Within r2SCAN, SnSi11 in #21 (+1.6% biaxial strain in the (001) plane, other dimensions held) is found to have a density of states within about 0.4 eV of the Fermi level of 0.346 states/eV per atom and a mean in-plane stress, positive in tension of 3.614 GPa.
Mg2PI in #160 was studied in PBE+D3(BJ), where its energy of formation equals -0.68 eV per atom.
Within PBE, ZrO2 in #225 (on the lattice of CeO2) (remark: without LO-TO splitting) is found to have a top optical phonon of 389 cm⁻¹. As measured, unstrained ZrO2 (monoclinic, P21/c) has a highest zone-centre phonon of 753 cm⁻¹ (powder, Raman spectroscopy).
β-NiAl (+1% uniaxial strain along [110]) was studied in PBE, where its volume equals 12.2 Å³ per atom. Experiment gives unstrained NiAl (Pm-3m) a volume of 11.96 Å³/atom (diffraction).
Mo2S3 in P21/m (-1.2% biaxial strain in the (100) plane) was studied in PET-OMat-S (machine-learned potential), where its energy relative to the unstrained cell equals 2.690 meV/atom and its mean in-plane stress, positive in tension equals -2.232 GPa.
antiperovskite Ca3NBi in #221 was studied in PBE (remark: without LO-TO splitting), where its top optical phonon equals 286 cm⁻¹.
CdZnSe2 in #166 was studied in PBEsol (remark: without LO-TO splitting), where its top optical phonon equals 166 cm⁻¹.
CSi7 in #8 (+1.5% biaxial strain in the (001) plane) was studied in r2SCAN, where its density of states within about 0.2 eV of the Fermi level equals 0.035 states/eV per atom, its energy relative to the unstrained cell equals 5.491 meV/atom and its mean in-plane stress, positive in tension equals 3.316 GPa.
Ge3Zr2HfO9 in P-3m1 was studied in PBE, where its density equals 5.483 g/cm³, its mean distance to the nearest neighbour equals 2.085 Å, its lattice constant a equals 5.869 Å, its lattice constant c equals 7.337 Å and its mean distance from the Ge site to its 12 nearest neighbours equals 2.899 Å.
Within PBE, Si8GeCSn6 in #8 (+2.4% uniaxial strain along [001]) is found to have a longest distance from C to its first shell of neighbours of 2.352 Å and a mean transverse strain of -0.777 %.
Within spline MEAM (force field), Ti in Im-3m is found to have a volume of 17.5 Å³ per atom. As measured, Ti (Im-3m) has a volume of 17.68 Å³/atom (298 K, diffraction).
LaYO3 in #156 was studied in PBE, where its mean electron mass equals 1.03 electron masses.
Within CHGNet 0.3.0 (machine-learned potential), HfZr2TiO8 in Pmm2 (at 6 GPa) is found to have a volume of 10.5 Å³ per atom.
Within PBE+D3, In3AsSb2 in #44 (remark: doubtful: it includes the strain energy of another functional's geometry) is found to have an energy of formation of -0.15 eV per atom.
SnSi in Pmma was studied in GFN1-xTB (tight binding), where its shear modulus (Hill average) equals 21.46 GPa and its Young's modulus (Hill average) equals 58.41 GPa.
Within r2SCAN, LiCrRu2 in #225 is found to have an elastic constant C44 of 86.00 GPa, a Poisson's ratio (Hill average) of 0.336, a longitudinal speed of sound in a polycrystal of 6.143 km/s, a transverse speed of sound in a polycrystal of 3.051 km/s and an elastic Debye temperature of 442.6 K.
B3N2P in #8 (+1.2% uniaxial strain along [010]) was studied in MACE-MPA-0+D3(BJ) (machine-learned potential) (remark: doubtful: it relaxed to a cell whose proportions differ from the given one's by over 8%), where its volume equals 7.6 Å³ per atom.
Li8SiO6 in #185 was studied in PBEsol, where its volume equals 8.9 Å³ per atom. Experimentally, it has a volume of 9.03 Å³/atom (diffraction).
KMnW2O8 in #2 was studied in r2SCAN, where its net moment equals 0.00 μB per atom.
Na4Au3 in Cmmm (+1% biaxial strain in the (001) plane) was studied in PBEsol, where its volume equals 20.5 Å³ per atom.
Within PBE, In2BN3 in #36 is found to have a hole mass (harmonic mean over directions) of 0.902 m_e.
Within EAM (force field), PdPt2Ni9 in Cmmm (remark: without LO-TO splitting) is found to have a top optical phonon of 289 cm⁻¹.
Within PBE, Al2SiO5 in #58 (-2.25% biaxial strain in the (001) plane) is found to have a longest distance from O to its first shell of neighbours of 1.845 Å and a strain normal to the (001) plane of 1.377 %.
Within LDA, WMoO6 in #74 (+1% biaxial strain in the (100) plane) is found to have an energy relative to the unstrained cell of 4.145 meV/atom and a mean in-plane stress, positive in tension of 4.711 GPa.
Within PBE, Cd2SeTe in #115 is found to have a volume of 32.6 Å³ per atom.
HfTi3Si4 in #26 was studied in LDA, where its density of states within about 0.4 eV of the Fermi level equals 0.374 states/eV per atom and its energy relative to the Pm order equals 8.031 meV/atom.
Ti3Nb3Al2C4 in #156 (+1.5% biaxial strain in the (0001) plane, other dimensions held) was studied in PBEsol, where its calculated band gap equals 0.00 eV.
Within PBEsol, Pb3STe2 in Cmcm (remark: doubtful: the gap is so narrow that the bands may be inverted) is found to have a hole mass (harmonic mean over directions) of 0.129 m_e.
Within EAM (force field), B11 TiAg in P4/nmm (+0.75% uniaxial strain along [100]) is found to have an energy relative to the unstrained cell of 0.239 meV/atom and a uniaxial stress, positive in tension of 0.555 GPa.
BaCaSn2O6 in #123 was studied in MACE-MPA-0+D3(BJ) (machine-learned potential), where its lowest optical phonon at the zone centre (negative if imaginary) equals -124.1 cm⁻¹.
Within GFN1-xTB (tight binding), Al5P3As2 in I-4m2 is found to have an elastic constant C44 of 44.00 GPa, a Poisson's ratio (Hill average) of 0.289, a Vickers hardness (empirical estimate) of 5.089 GPa, a longitudinal speed of sound in a polycrystal of 6.244 km/s, a transverse speed of sound in a polycrystal of 3.398 km/s and an elastic Debye temperature of 405.9 K.
RuNi2Ga in Fm-3m was studied in PBE, where its net moment equals 0.30 μB per atom.